DFT results

- TlBPAs (R3m): BLYP computed band gap 0.00 eV
- β-pearl ash (C2/c): PBEsol+D3(BJ) computed band gap 4.29 eV
- alpha-cristobalite-like carbon dioxide (P41212): HSEsol computed band gap 8.83 eV
- Co5Ni (P2/m), +1.5% biaxial strain in the (001) plane: WC computed band gap 0.00 eV
- Mn2TeSe (R-3m), +4.5% shear strain between [11-20] and [0001]: PBEsol computed band gap 0.00 eV; vs experiment: Mn2TeSe (alloy, P63mc): band gap 2.7 eV (film, UV-visible optical transmission)
- Mg2TiO4 (Fd-3m), on the lattice of Mg2SiO4: HSE06 computed band gap 6.55 eV
- Sn3SiGe4 (P3m1), +3% uniaxial strain along [0001], other dimensions held: r2SCAN+rVV10 computed band gap 0.00 eV
- ordered SnS1.25Se0.75 (Cm): HSE06@PBE computed band gap 1.23 eV; vs experiment: SnS1.25Se0.75 (alloy, P-3m1): optical gap 1.71 eV (300 K, piezoreflectance)
- CuSbTeSe (R3m): RPBE computed band gap 0.21 eV
- MgEu (Pm-3m), -3% uniaxial strain along [001]: r2SCAN computed band gap 0.00 eV
- ZrTiCN (P4/mmm): r2SCAN computed band gap 0.00 eV
- Au3Ga3Sn2 (Pmm2): revTPSS computed band gap 0.00 eV
- GaAl2 (P-3m1), +3% uniaxial strain along [0001], other dimensions held: PBE computed band gap 0.00 eV
- ScMo2Cr (P2/m): r2SCAN computed band gap 0.00 eV
- HfTi4V2N7 (R3m), -2.25% biaxial strain in the (0001) plane, other dimensions held: PBEsol computed band gap 0.00 eV
- BaBrI (F-43m), at 4 GPa: GW (G₀W₀@LDA) computed band gap 5.72 eV; vs experiment: BaBrI (Pnma) at ambient pressure: band gap 5.58 eV (measured exciton peak)